Ba2LaIrO6 in R-3, -2.4% biaxial strain in the (0001) plane; PBE; a: 5.987 Å; c-axis lattice parameter: 15.41 Å; density: 7.309 g/cm^3; average nearest-neighbor distance ⟨d_NN⟩: 2.185 Å; minimum distance from O to its nearest neighbors: 1.978 Å; distance from oxygen to the furthest atom in its first coordination sphere: 1.978 Å
LaBiAl2O6 in P42/mcm, under 4 GPa; HSEsol (remark: doubtful: the step to a band edge, which was taken from another method's bands, may not hold here); computed electronic band gap: 4.3 eV
Pd3Cd3Sb2 in Pm; LDA; ΔH_f: -0.2 eV/atom
ordered W0.75Mo0.25Se2 in Pmm2; PBE+D3(BJ); a: 3.280 Å; b: 12.77 Å; c-axis lattice parameter: 5.682 Å; density: 8.923 g/cm^3; average nearest-neighbor distance ⟨d_NN⟩: 2.533 Å
Ag2As2S3TeSe2 in Cm; PBE; ΔH_f: 0.0 eV/atom
Ta2Nb2WP5 in R-3m; PET-OMat-S (machine-learned potential); C44: 98.90 GPa; Hill-averaged Poisson ratio: 0.345; polycrystalline P-wave velocity: 5.128 km s⁻¹; polycrystalline shear wave velocity: 2.497 km s⁻¹; Debye characteristic temperature from elastic data: 330.0 K
ScNO4 in I41/amd; PBEsol (remark: without LO-TO splitting); highest optical phonon frequency at Γ: 905 cm-1
Li3Bi in Fm-3m, at 2 GPa; LDA; cell volume per atom: 17 Å³ per atom
ordered InP0.25As0.5Sb0.25 in Cm; PBE (remark: without LO-TO splitting); highest optical phonon frequency at Γ: 287 cm-1
antifluorite Li2Te in Fm-3m, at 4 GPa; r2SCAN; cell volume per atom: 20 Å³ per atom [expt.: Li2Te (Fm-3m) at ambient pressure: volume 22.93 Å³/atom (diffraction)]
SnF2 in P42/mnm; PBEsol; cell volume per atom: 19 Å³ per atom [expt.: SnF2 (P212121): volume 18.11 Å³/atom (diffraction)]
ScInAlN3 in Cm; r2SCAN+rVV10 (remark: doubtful); orientationally averaged effective hole mass (harmonic average): 0.658 m0